PBE0@PBE predicts that Pb4Zr2Sb2O13 (space group Imm2, orthorhombic) (-1.2% uniaxial strain along [100]) has a computed E_gap of 3.23 eV.
DFT (r2SCAN) gives Cs2PdI6 (space group I4/mmm, tetragonal) a computed E_gap of 0.37 eV.
hybrid DFT (HSE06) predicts that a 2D sheet of Ti2Cl3Br3 has a computed E_gap of 2.64 eV.
DFT (LDA) predicts that Hf4Ta3 (space group Imm2) (at 6 GPa) has a computed E_gap of 0.00 eV.
PBEsol0 predicts that Li2TiWO6 (space group R3, rhombohedral) has a computed E_gap of 4.97 eV.
DFT-PBEsol predicts that NiO (space group R-3m) (+3% uniaxial strain along [11-20]) has a computed E_gap of 0.69 eV. As measured, unstrained NiO (R-3m) has a band gap of 4.0 eV (powder, O K-edge x-ray emission and absorption).
hybrid DFT (HSE06) gives In2Ga2N3As (space group Pm, monoclinic) (+1.5% uniaxial strain along [100]) (remark: doubtful: the step to a band edge, which was taken from another method's bands, may not hold here) a computed E_gap of 0.00 eV.
HSE06@PBE gives NaMg2BO3F2 (space group R32, rhombohedral) (at 5 GPa) a computed E_gap of 6.12 eV.
DFT-PBEsol gives Ni3Cu4 (space group C2/m, monoclinic) a computed E_gap of 0.00 eV.
HSE06@PBE predicts that BiSb3SeTe5 (space group Cm, monoclinic) (remark: doubtful: the step to a band edge, which was taken from another method's bands, may not hold here) has a computed E_gap of 0.32 eV.
DFT (LDA) predicts that a 2D sheet of Zr2WHfSe8 has a computed E_gap of 0.00 eV.
revPBE gives CoFe (space group R-3m) (on the lattice of PtFe) a computed E_gap of 0.00 eV. As measured, unstrained CoFe (phase not stated) has a band gap of 0 eV (metallic, no gap).